Relaxed structures from a DFT study of Co on Cd's site in CdTe (F-43m)

They can include metastable forms and reference structures, such as a clean host or a free molecule. Learned potentials proposed many of the starting structures, and made any amorphous part.

A periodic cell (Cd26CoTe27, net moment 3 μB), relaxed in HSE06:
54
Lattice="9.7754 0 -9.7754 0 9.7754 -9.7754 9.7754 9.7754 0" pbc="T T T"
Cd 13.006 13.011 -19.542
Te 11.303 11.301 -18.025
Te 17.997 17.997 -17.996
Te 14.657 14.659 -17.935
Cd 9.773 6.548 -16.306
Cd 13.007 9.805 -16.319
Cd 9.787 13.011 -16.321
Cd 16.288 13.055 -16.286
Cd 13.042 16.301 -16.286
Te 11.408 8.147 -14.664
Te 8.154 11.401 -14.658
Te 14.662 11.397 -14.664
Te 11.394 14.658 -14.67
Te 17.934 14.658 -14.657
Te 14.664 17.932 -14.661
Cd 9.77 3.235 -13.003
Cd 6.515 6.523 -13.035
Cd 9.782 9.778 -13.026
Cd 16.319 9.804 -13.007
Cd 13.041 13.054 -13.037
Te 11.405 4.882 -11.406
Te 8.148 8.138 -11.402
Te 14.663 8.147 -11.408
Te 4.892 11.399 -11.398
Te 11.408 11.407 -11.408
Te 8.149 14.664 -11.402
Te 14.668 14.658 -11.39
Te 18.018 11.305 -11.306
Te 11.329 17.996 -11.328
Cd 6.546 3.235 -9.778
Cd 3.243 6.548 -9.777
Cd 9.777 6.517 -9.773
Cd 16.311 6.549 -9.769
Cd 6.524 9.778 -9.768
Cd 13.027 9.777 -9.779
Cd 9.775 13.038 -9.774
Co 9.771 19.509 -9.778
Te 14.657 11.398 -8.151
Te 8.145 4.881 -8.143
Te 4.886 8.146 -8.141
Te 11.403 8.137 -8.146
Te 8.142 11.406 -8.142
Te 11.4 14.663 -8.149
Cd 6.539 0.016 -6.533
Cd 3.255 3.267 -6.518
Cd 6.514 6.522 -6.512
Cd 9.77 9.777 -6.521
Te 4.886 4.877 -4.888
Te 8.142 8.145 -4.886
Te 11.397 11.397 -4.892
Cd 6.521 3.268 -3.253
Cd 3.263 6.523 -3.26
Cd 3.239 0.014 -3.235
Cd 9.784 6.547 -3.242

A periodic cell (Cd26CoTe27, charge -1, net moment 2 μB), relaxed in HSE06:
54
Lattice="9.7754 0 -9.7754 0 9.7754 -9.7754 9.7754 9.7754 0" pbc="T T T"
Cd 12.999 12.992 -19.503
Cd 16.347 16.353 -19.504
Te 18.046 18.04 -18.058
Te 11.338 11.299 -17.987
Te 14.664 14.666 -17.937
Cd 19.498 16.359 -16.351
Cd 16.358 19.502 -16.358
Cd 13.015 9.812 -16.309
Cd 9.822 12.992 -16.325
Cd 16.287 13.062 -16.281
Cd 13.05 16.296 -16.277
Te 11.403 8.133 -14.671
Te 8.143 11.393 -14.676
Te 14.663 11.399 -14.662
Te 11.391 14.665 -14.662
Te 17.94 14.666 -14.662
Te 14.664 17.942 -14.662
Cd 13.022 6.514 -13.025
Cd 9.78 9.781 -13.043
Cd 16.315 9.811 -13.012
Cd 6.522 13.031 -13.029
Cd 19.498 12.98 -12.988
Cd 13.045 13.062 -13.036
Cd 16.28 16.293 -13.044
Cd 9.828 16.353 -12.978
Cd 12.969 19.503 -12.967
Te 11.399 4.854 -11.403
Te 8.146 8.137 -11.404
Te 14.665 8.132 -11.408
Te 4.876 11.393 -11.406
Te 11.407 11.405 -11.408
Te 8.144 14.666 -11.409
Te 14.663 14.666 -11.383
Te 17.997 11.276 -11.327
Te 11.271 18.04 -11.277
Co 9.789 0.087 -9.763
Cd 9.777 6.504 -9.774
Cd 6.509 9.782 -9.769
Cd 13.043 9.778 -9.779
Cd 16.337 12.979 -9.825
Cd 9.776 13.056 -9.773
Cd 12.975 16.36 -9.821
Te 8.147 4.854 -8.151
Te 4.881 8.135 -8.145
Te 11.403 8.135 -8.145
Te 8.143 11.405 -8.141
Te 14.671 11.393 -8.146
Te 11.406 14.669 -8.142
Cd 6.529 6.516 -6.528
Cd 9.772 9.779 -6.504
Cd 13.031 13.032 -6.519
Te 4.888 4.878 -4.889
Te 8.145 8.131 -4.883
Te 11.405 11.394 -4.876

A periodic cell (Cd26CoTe27, charge +3), relaxed in HSE06:
54
Lattice="9.7754 0 -9.7754 0 9.7754 -9.7754 9.7754 9.7754 0" pbc="T T T"
Te 11.131 11.147 -18.202
Te 18.04 18.143 -18.043
Te 14.659 14.634 -17.935
Te 11.39 8.153 -14.658
Te 14.664 11.378 -14.661
Te 11.39 14.632 -14.668
Te 17.929 14.635 -14.665
Te 14.659 17.86 -14.667
Te 8.146 11.376 -14.644
Cd 6.529 6.499 -13.021
Cd 9.773 9.773 -12.994
Cd 13.03 13.022 -13.035
Te 11.399 4.891 -11.399
Te 8.139 8.124 -11.413
Te 14.657 8.157 -11.389
Te 4.907 11.376 -11.404
Te 11.405 11.394 -11.41
Te 14.662 14.635 -11.397
Te 8.162 14.653 -11.389
Te 11.286 18.144 -11.282
Te 18.19 11.169 -11.132
Cd 9.774 6.556 -9.776
Cd 6.56 9.773 -9.778
Cd 12.989 9.773 -9.775
Cd 9.774 12.993 -9.777
Co 9.766 19.391 -9.783
Cd 6.517 3.254 -9.704
Cd 3.265 6.524 -9.729
Te 8.152 4.89 -8.152
Te 4.895 8.153 -8.162
Te 14.64 11.376 -8.152
Te 11.385 14.651 -8.167
Te 11.407 8.126 -8.141
Te 8.142 11.394 -8.145
Cd 9.775 9.773 -6.558
Cd 6.46 0.065 -6.461
Cd 9.708 3.243 -6.524
Cd 3.266 3.292 -6.512
Cd 0.045 6.524 -6.511
Cd 6.506 6.535 -6.499
Cd 13.017 6.494 -6.533
Cd 3.243 9.74 -6.534
Cd 6.516 13.022 -6.52
Te 4.887 4.884 -4.889
Te 8.16 8.156 -4.891
Te 11.4 11.378 -4.911
Cd 3.314 0.065 -3.315
Cd 0.07 3.253 -3.258
Cd 6.512 3.292 -3.264
Cd 3.277 6.535 -3.271
Cd 9.733 6.525 -3.264
Cd 6.543 9.748 -3.231
Cd 3.254 3.246 -0.069
Cd 6.511 6.524 -0.044

A periodic cell (Cd26CoTe27, charge -3), relaxed in HSE06:
54
Lattice="9.7754 0 -9.7754 0 9.7754 -9.7754 9.7754 9.7754 0" pbc="T T T"
Cd 12.906 12.917 -19.443
Cd 16.369 16.383 -19.416
Te 11.143 11.14 -18.186
Te 18.104 18.124 -18.094
Te 14.634 14.636 -17.952
Cd 12.925 9.902 -16.405
Cd 9.898 12.921 -16.416
Cd 19.434 16.382 -16.364
Cd 16.374 19.475 -16.359
Cd 16.258 13.073 -16.251
Cd 13.05 16.268 -16.277
Te 11.4 8.152 -14.693
Te 8.136 11.427 -14.682
Te 14.662 11.359 -14.664
Te 11.374 14.645 -14.684
Te 14.667 17.922 -14.657
Te 17.952 14.645 -14.63
Cd 9.786 9.808 -13.066
Cd 13.076 13.074 -13.07
Cd 6.52 6.51 -13.032
Cd 13.03 6.581 -13.003
Cd 6.543 13.071 -13.009
Cd 16.416 9.935 -12.909
Cd 19.442 12.929 -12.896
Cd 9.907 16.391 -12.946
Cd 12.965 19.471 -12.949
Te 11.416 4.87 -11.406
Te 8.158 8.161 -11.394
Te 14.711 8.165 -11.387
Te 4.872 11.424 -11.416
Te 11.418 11.422 -11.401
Te 14.699 14.644 -11.374
Te 8.155 14.722 -11.393
Te 11.235 18.125 -11.208
Te 18.197 11.155 -11.119
Cd 16.427 12.932 -9.873
Cd 12.969 16.38 -9.89
Cd 9.785 6.495 -9.765
Cd 6.49 9.809 -9.763
Cd 13.082 9.805 -9.763
Cd 9.787 13.096 -9.766
Co 9.778 19.432 -9.766
Te 4.864 8.151 -8.151
Te 8.149 4.87 -8.13
Te 11.412 8.157 -8.139
Te 8.154 11.423 -8.132
Te 14.694 11.432 -8.12
Te 11.416 14.717 -8.136
Cd 3.259 3.296 -6.511
Cd 6.552 6.579 -6.518
Cd 9.792 9.805 -6.466
Te 4.9 4.927 -4.875
Te 8.164 8.168 -4.837
Te 11.429 11.432 -4.85

A periodic cell (Cd26CoTe27, charge -3, net moment 2 μB), relaxed in HSE06:
54
Lattice="9.7754 0 -9.7754 0 9.7754 -9.7754 9.7754 9.7754 0" pbc="T T T"
Cd 12.983 12.986 -19.521
Cd 16.303 16.314 -19.514
Co 19.485 19.462 -19.466
Te 11.29 11.274 -18.076
Te 17.967 17.951 -17.961
Te 14.647 14.644 -17.932
Cd 12.983 9.839 -16.361
Cd 9.84 12.973 -16.37
Cd 6.547 9.759 -16.306
Cd 16.277 13.042 -16.267
Cd 13.029 16.281 -16.278
Cd 19.526 16.317 -16.295
Te 11.409 8.162 -14.683
Te 8.154 11.422 -14.684
Te 14.663 11.365 -14.656
Te 11.377 14.648 -14.663
Te 17.939 14.647 -14.638
Te 14.66 17.924 -14.649
Cd 9.752 3.216 -12.968
Cd 6.519 6.514 -13.013
Cd 13.041 6.564 -13.019
Cd 9.783 9.803 -13.039
Cd 16.373 9.855 -12.965
Cd 13.059 13.058 -13.048
Cd 9.86 16.37 -12.975
Cd 13 19.526 -12.982
Te 11.42 4.89 -11.407
Te 8.152 8.156 -11.398
Te 14.697 8.169 -11.395
Te 4.896 11.424 -11.419
Te 11.418 11.426 -11.402
Te 14.677 14.647 -11.369
Te 8.168 14.709 -11.402
Te 18.09 11.277 -11.269
Te 11.298 18.073 -11.28
Cd 9.782 6.517 -9.762
Cd 6.511 9.799 -9.764
Cd 13.055 9.803 -9.763
Cd 16.385 12.978 -9.82
Cd 9.786 13.07 -9.767
Cd 12.996 16.367 -9.843
Te 11.421 14.708 -8.15
Te 8.152 4.871 -8.134
Te 4.877 8.145 -8.146
Te 11.415 8.156 -8.134
Te 8.154 11.422 -8.134
Te 14.698 11.425 -8.137
Cd 3.274 3.301 -6.518
Cd 6.543 6.556 -6.515
Cd 9.786 9.799 -6.489
Te 4.902 4.921 -4.879
Te 8.162 8.154 -4.853
Te 11.434 11.429 -4.875
Cd 6.544 3.299 -3.251

A periodic cell (Cd26CoTe27, charge -2, net moment 3 μB), relaxed in HSE06:
54
Lattice="9.7754 0 -9.7754 0 9.7754 -9.7754 9.7754 9.7754 0" pbc="T T T"
Cd 12.976 12.975 -19.483
Cd 16.357 16.349 -19.477
Te 11.302 11.257 -18.024
Te 18.062 18.025 -18.024
Te 14.657 14.659 -17.935
Cd 13 9.822 -16.326
Cd 9.848 12.976 -16.347
Cd 16.279 13.057 -16.278
Cd 13.054 16.294 -16.272
Cd 19.513 16.342 -16.324
Cd 16.371 19.505 -16.344
Te 11.414 8.138 -14.665
Te 8.15 11.414 -14.677
Te 14.664 11.387 -14.661
Te 11.393 14.661 -14.665
Te 17.933 14.668 -14.657
Te 14.666 17.953 -14.658
Cd 9.75 3.244 -12.99
Cd 6.512 6.536 -13.036
Cd 13.038 6.54 -13.006
Cd 9.785 9.796 -13.044
Cd 16.326 9.812 -13
Cd 6.531 13.048 -13.021
Cd 13.05 13.058 -13.044
Cd 9.851 16.352 -12.965
Cd 12.98 19.506 -12.953
Te 11.416 4.869 -11.388
Te 14.697 8.143 -11.384
Te 8.151 8.153 -11.4
Te 4.875 11.414 -11.401
Te 11.418 11.415 -11.402
Te 8.153 14.688 -11.398
Te 14.669 14.669 -11.388
Te 17.982 11.342 -11.343
Te 11.301 18.029 -11.258
Cd 6.562 3.244 -9.797
Cd 9.786 6.522 -9.766
Cd 6.508 9.796 -9.766
Cd 13.059 9.793 -9.766
Co 19.501 9.839 -9.816
Cd 9.783 13.062 -9.768
Cd 13.001 16.345 -9.81
Te 8.165 4.869 -8.133
Te 4.888 8.139 -8.135
Te 11.419 8.15 -8.132
Te 8.15 11.415 -8.132
Te 14.697 11.407 -8.131
Te 11.419 14.675 -8.131
Cd 3.275 3.27 -6.501
Cd 6.547 6.54 -6.511
Cd 9.786 9.793 -6.49
Te 4.9 4.905 -4.875
Te 8.169 8.143 -4.852
Te 11.418 11.408 -4.853

A periodic cell (Cd26CoTe27, charge +3, net moment 2 μB), relaxed in HSE06:
54
Lattice="9.7754 0 -9.7754 0 9.7754 -9.7754 9.7754 9.7754 0" pbc="T T T"
Cd 13.01 13.008 -19.531
Te 11.307 11.293 -18.019
Te 18.001 18.007 -17.999
Te 14.663 14.645 -17.937
Cd 9.761 6.566 -16.308
Cd 13.007 9.81 -16.318
Cd 9.795 13.009 -16.315
Cd 16.29 13.054 -16.289
Cd 13.04 16.292 -16.286
Te 11.403 8.143 -14.663
Te 8.145 11.395 -14.663
Te 14.663 11.38 -14.663
Te 11.39 14.645 -14.662
Te 17.938 14.644 -14.663
Te 14.663 17.914 -14.663
Cd 13.028 6.529 -13.023
Cd 9.77 9.791 -13.025
Cd 16.321 9.808 -13.006
Cd 19.54 13.008 -13.006
Cd 13.038 13.054 -13.034
Cd 16.288 16.288 -13.038
Te 11.402 4.861 -11.401
Te 8.142 8.122 -11.408
Te 14.663 8.142 -11.402
Te 4.889 11.395 -11.405
Te 11.4 11.397 -11.403
Te 14.662 14.645 -11.386
Te 8.149 14.675 -11.401
Te 18.015 11.296 -11.31
Te 11.328 18.007 -11.323
Cd 9.776 6.523 -9.775
Cd 3.242 6.566 -9.787
Cd 16.314 6.568 -9.755
Cd 6.526 9.791 -9.78
Cd 13.024 9.791 -9.77
Cd 16.319 13.008 -9.786
Cd 9.773 13.061 -9.775
Co 9.773 19.529 -9.777
Te 11.398 14.672 -8.151
Te 8.15 4.86 -8.149
Te 4.888 8.144 -8.147
Te 11.406 8.121 -8.144
Te 8.147 11.396 -8.147
Te 14.659 11.392 -8.146
Cd 6.533 0.005 -6.529
Cd 3.254 3.284 -6.52
Cd 6.527 6.529 -6.524
Cd 9.78 9.789 -6.524
Te 4.886 4.887 -4.889
Te 8.148 8.14 -4.886
Te 11.404 11.392 -4.89
Cd 6.523 3.285 -3.252
Cd 3.247 0.005 -3.241
Cd 9.796 6.568 -3.236

A periodic cell (Cd26CoTe27, net moment 3 μB), relaxed in DD-RSH-CAM:
54
Lattice="9.7754 0 -9.7754 0 9.7754 -9.7754 9.7754 9.7754 0" pbc="T T T"
Te 11.334 11.333 -17.994
Te 17.964 17.965 -17.963
Te 14.657 14.659 -17.93
Cd 9.776 6.537 -16.297
Cd 13.017 9.801 -16.309
Cd 9.783 13.02 -16.31
Cd 16.289 13.054 -16.287
Cd 13.042 16.302 -16.287
Te 11.409 8.147 -14.661
Te 8.153 11.403 -14.655
Te 14.662 11.403 -14.664
Te 11.399 14.659 -14.67
Te 17.929 14.658 -14.657
Te 14.665 17.928 -14.661
Cd 9.774 3.245 -13.014
Cd 6.516 6.523 -13.034
Cd 9.781 9.778 -13.024
Cd 16.309 9.799 -13.017
Cd 13.04 13.054 -13.036
Te 11.406 4.885 -11.407
Te 8.148 8.139 -11.402
Te 14.661 8.146 -11.409
Te 4.896 11.4 -11.399
Te 11.408 11.408 -11.408
Te 8.149 14.662 -11.403
Te 14.669 14.658 -11.395
Te 11.362 17.964 -11.361
Te 17.987 11.337 -11.337
Cd 6.535 3.245 -9.774
Cd 13.016 3.245 -9.771
Cd 3.253 6.537 -9.773
Cd 9.777 6.517 -9.773
Cd 16.301 6.538 -9.773
Cd 6.525 9.777 -9.768
Cd 13.026 9.777 -9.779
Cd 9.775 13.037 -9.774
Co 9.771 19.509 -9.778
Te 14.654 11.399 -8.15
Te 8.144 4.884 -8.142
Te 4.889 8.146 -8.14
Te 11.403 8.138 -8.146
Te 8.142 11.407 -8.142
Te 11.401 14.66 -8.148
Cd 6.529 0.02 -6.523
Cd 3.255 3.267 -6.518
Cd 6.513 6.52 -6.511
Cd 9.77 9.776 -6.523
Te 4.886 4.877 -4.888
Te 8.141 8.145 -4.888
Te 11.398 11.398 -4.895
Cd 6.521 3.268 -3.254
Cd 3.264 6.521 -3.261
Cd 9.78 6.536 -3.252
Cd 3.249 0.017 -3.246

A periodic cell (Cd26CoTe27, charge -1, net moment 2 μB), relaxed in DD-RSH-CAM:
54
Lattice="9.7754 0 -9.7754 0 9.7754 -9.7754 9.7754 9.7754 0" pbc="T T T"
Cd 13.003 12.996 -19.503
Cd 16.342 16.347 -19.505
Te 11.349 11.318 -17.976
Te 18.025 18.022 -18.035
Te 14.665 14.667 -17.936
Cd 16.35 19.503 -16.351
Cd 13.016 9.811 -16.308
Cd 9.822 12.996 -16.321
Cd 16.288 13.062 -16.282
Cd 13.049 16.296 -16.277
Cd 19.499 16.353 -16.346
Te 11.404 8.133 -14.67
Te 8.142 11.395 -14.675
Te 14.663 11.401 -14.662
Te 11.392 14.667 -14.661
Te 17.938 14.667 -14.662
Te 14.664 17.94 -14.662
Cd 13.022 6.512 -13.025
Cd 9.779 9.781 -13.043
Cd 16.313 9.81 -13.013
Cd 6.521 13.031 -13.03
Cd 19.499 12.985 -12.994
Cd 13.044 13.062 -13.035
Cd 9.826 16.348 -12.983
Cd 16.28 16.294 -13.044
Cd 12.976 19.504 -12.974
Te 11.399 4.855 -11.404
Te 8.146 8.138 -11.403
Te 14.664 8.131 -11.409
Te 4.877 11.395 -11.407
Te 11.406 11.405 -11.408
Te 8.142 14.665 -11.411
Te 14.663 14.668 -11.384
Te 17.985 11.298 -11.34
Te 11.295 18.021 -11.298
Co 9.788 0.081 -9.764
Cd 9.777 6.503 -9.774
Cd 6.509 9.781 -9.769
Cd 13.044 9.777 -9.779
Cd 16.331 12.984 -9.824
Cd 9.776 13.056 -9.773
Cd 12.981 16.353 -9.82
Te 8.147 4.854 -8.151
Te 4.882 8.135 -8.144
Te 11.403 8.136 -8.146
Te 8.143 11.406 -8.141
Te 14.671 11.395 -8.145
Te 11.408 14.668 -8.14
Cd 6.529 6.514 -6.528
Cd 9.773 9.779 -6.504
Cd 13.032 13.032 -6.518
Te 4.888 4.878 -4.889
Te 8.144 8.13 -4.884
Te 11.406 11.396 -4.877

A periodic cell (Cd26CoTe27, charge +3), relaxed in DD-RSH-CAM:
54
Lattice="9.7754 0 -9.7754 0 9.7754 -9.7754 9.7754 9.7754 0" pbc="T T T"
Te 11.305 11.203 -18.029
Te 17.979 18.063 -18.002
Te 14.657 14.621 -17.945
Cd 9.77 6.555 -16.306
Cd 13.032 9.775 -16.291
Cd 9.772 12.985 -16.32
Cd 16.297 13.046 -16.297
Cd 13.026 16.268 -16.299
Te 11.394 8.13 -14.656
Te 14.67 11.388 -14.657
Te 11.379 14.631 -14.658
Te 17.942 14.621 -14.655
Te 14.659 17.864 -14.661
Te 8.142 11.393 -14.648
Cd 13.018 6.51 -13.025
Cd 9.767 9.786 -13.021
Cd 13.033 13.052 -13.033
Cd 16.296 16.266 -13.027
Te 11.385 4.843 -11.387
Te 8.143 8.11 -11.412
Te 14.643 8.124 -11.402
Te 4.915 11.393 -11.421
Te 11.4 11.386 -11.406
Te 14.662 14.628 -11.376
Te 8.169 14.684 -11.387
Te 18.043 11.18 -11.29
Te 11.304 18.103 -11.322
Cd 6.546 3.211 -9.753
Cd 9.772 6.53 -9.775
Cd 3.234 6.573 -9.783
Cd 16.299 6.551 -9.774
Cd 6.536 9.787 -9.788
Cd 13.015 9.786 -9.771
Cd 3.236 12.979 -9.79
Cd 9.775 13.042 -9.78
Co 9.76 19.483 -9.744
Te 8.166 4.847 -8.162
Te 4.901 8.136 -8.16
Te 8.151 11.386 -8.155
Te 11.378 14.688 -8.175
Te 11.407 8.111 -8.147
Te 14.638 11.394 -8.145
Cd 6.479 0.03 -6.482
Cd 3.249 3.311 -6.536
Cd 6.523 6.519 -6.526
Cd 9.785 9.789 -6.536
Te 4.89 4.886 -4.894
Te 8.153 8.132 -4.911
Te 11.419 11.399 -4.924
Cd 3.286 0.025 -3.29
Cd 6.52 9.765 -3.25
Cd 6.533 3.304 -3.25
Cd 9.784 6.572 -3.24
Cd 9.8 12.979 -3.237

A periodic cell (Cd26CoTe27, charge -3), relaxed in DD-RSH-CAM:
54
Lattice="9.7754 0 -9.7754 0 9.7754 -9.7754 9.7754 9.7754 0" pbc="T T T"
Cd 12.964 12.972 -19.507
Cd 16.314 16.342 -19.49
Te 11.257 11.269 -18.071
Te 14.647 14.638 -17.938
Te 17.955 18.009 -17.944
Cd 12.969 9.852 -16.361
Cd 9.827 12.974 -16.36
Cd 6.529 9.783 -16.288
Cd 16.279 13.044 -16.27
Cd 13.034 16.28 -16.291
Cd 19.504 16.344 -16.304
Te 11.408 8.159 -14.672
Te 8.144 11.43 -14.655
Te 14.667 11.368 -14.658
Te 11.386 14.644 -14.673
Te 14.668 17.913 -14.657
Te 17.945 14.643 -14.639
Cd 6.532 6.514 -13.019
Cd 13.038 6.557 -13.018
Cd 3.261 9.781 -13.019
Cd 9.784 9.798 -13.037
Cd 13.057 13.046 -13.047
Cd 19.515 12.981 -12.952
Cd 9.837 16.348 -13.002
Cd 16.373 9.865 -12.95
Te 11.416 4.89 -11.404
Te 8.155 8.157 -11.397
Te 14.687 8.165 -11.394
Te 4.898 11.429 -11.407
Te 11.413 11.419 -11.397
Te 14.689 14.642 -11.379
Te 8.162 14.711 -11.387
Te 11.383 18.015 -11.361
Te 18.085 11.278 -11.239
Cd 6.599 3.206 -9.804
Cd 9.785 6.519 -9.765
Cd 3.251 6.569 -9.82
Cd 6.517 9.798 -9.766
Cd 13.053 9.799 -9.763
Cd 9.785 13.065 -9.766
Co 9.778 19.376 -9.765
Te 8.15 4.89 -8.131
Te 4.884 8.158 -8.141
Te 11.413 8.157 -8.137
Te 8.157 11.419 -8.137
Te 14.669 11.435 -8.128
Te 11.407 14.711 -8.145
Cd 3.26 3.312 -6.513
Cd 6.537 6.557 -6.508
Cd 9.789 9.799 -6.495
Te 4.899 4.918 -4.877
Te 8.158 8.167 -4.859
Te 11.423 11.435 -4.878
Cd 6.538 3.308 -3.238

A periodic cell (Cd26CoTe27, charge -2, net moment 3 μB), relaxed in DD-RSH-CAM:
54
Lattice="9.7754 0 -9.7754 0 9.7754 -9.7754 9.7754 9.7754 0" pbc="T T T"
Co 9.815 9.834 -19.506
Cd 13.001 13.011 -19.509
Cd 16.334 16.335 -19.495
Te 11.36 11.342 -17.966
Te 18.017 18.007 -18.027
Te 14.665 14.663 -17.926
Cd 13.012 9.809 -16.314
Cd 9.822 13.012 -16.322
Cd 16.289 13.056 -16.269
Cd 13.053 16.303 -16.273
Cd 19.494 16.345 -16.336
Cd 16.357 19.505 -16.345
Te 11.4 8.139 -14.681
Te 8.148 11.407 -14.681
Te 14.668 11.388 -14.657
Te 11.402 14.665 -14.658
Te 14.67 17.95 -14.654
Te 17.94 14.664 -14.648
Cd 6.515 6.527 -13.034
Cd 13.027 6.54 -13.016
Cd 9.787 9.793 -13.043
Cd 16.334 9.827 -12.992
Cd 6.527 13.043 -13.025
Cd 19.497 12.991 -12.969
Cd 13.059 13.057 -13.035
Cd 9.833 16.338 -12.987
Cd 12.979 19.507 -12.968
Te 11.403 4.869 -11.402
Te 14.685 8.143 -11.397
Te 8.151 8.152 -11.401
Te 4.871 11.407 -11.403
Te 11.419 11.416 -11.401
Te 8.15 14.68 -11.4
Te 14.678 14.664 -11.381
Te 18.012 11.291 -11.311
Te 11.3 18.01 -11.304
Cd 9.785 6.519 -9.767
Cd 6.51 9.794 -9.764
Cd 13.063 9.795 -9.764
Cd 16.358 12.991 -9.824
Cd 9.787 13.063 -9.764
Cd 12.991 16.347 -9.827
Te 8.152 4.869 -8.145
Te 4.873 8.14 -8.149
Te 11.416 8.153 -8.134
Te 8.15 11.416 -8.131
Te 14.694 11.418 -8.133
Te 11.416 14.688 -8.133
Cd 3.27 3.276 -6.504
Cd 6.537 6.54 -6.521
Cd 9.787 9.795 -6.487
Te 4.899 4.906 -4.877
Te 8.155 8.144 -4.863
Te 11.417 11.418 -4.854

A periodic cell (Cd26CoTe27, charge +3, net moment 2 μB), relaxed in DD-RSH-CAM:
54
Lattice="9.7754 0 -9.7754 0 9.7754 -9.7754 9.7754 9.7754 0" pbc="T T T"
Cd 13.016 13.015 -19.533
Te 11.336 11.322 -17.989
Te 17.973 17.981 -17.971
Te 14.663 14.645 -17.936
Cd 9.761 6.559 -16.303
Cd 13.013 9.807 -16.311
Cd 9.792 13.016 -16.308
Cd 16.291 13.052 -16.288
Cd 13.041 16.292 -16.286
Te 11.403 8.142 -14.664
Te 8.143 11.395 -14.663
Te 14.662 11.383 -14.663
Te 11.391 14.645 -14.663
Te 17.937 14.644 -14.663
Te 14.663 17.912 -14.663
Cd 13.029 6.531 -13.023
Cd 9.77 9.79 -13.027
Cd 16.314 9.805 -13.012
Cd 19.541 13.014 -13.013
Cd 13.038 13.051 -13.033
Cd 16.287 16.288 -13.038
Te 11.404 4.862 -11.403
Te 8.142 8.123 -11.408
Te 14.665 8.142 -11.402
Te 4.889 11.395 -11.407
Te 11.399 11.397 -11.402
Te 14.663 14.645 -11.387
Te 8.149 14.675 -11.402
Te 11.356 17.981 -11.351
Te 17.986 11.324 -11.339
Cd 9.775 6.521 -9.775
Cd 3.247 6.559 -9.789
Cd 16.308 6.561 -9.755
Cd 6.524 9.79 -9.779
Cd 13.026 9.79 -9.77
Cd 16.313 13.014 -9.785
Cd 9.774 13.061 -9.774
Co 9.773 19.534 -9.777
Te 8.147 4.862 -8.147
Te 4.886 8.143 -8.147
Te 11.405 8.122 -8.145
Te 8.148 11.396 -8.148
Te 14.66 11.392 -8.144
Te 11.4 14.673 -8.15
Cd 6.527 0.005 -6.524
Cd 3.253 3.283 -6.521
Cd 6.526 6.531 -6.523
Cd 9.78 9.788 -6.521
Te 4.886 4.887 -4.889
Te 8.148 8.14 -4.885
Te 11.406 11.391 -4.889
Cd 6.524 3.286 -3.251
Cd 3.252 0.005 -3.247
Cd 9.797 6.561 -3.241
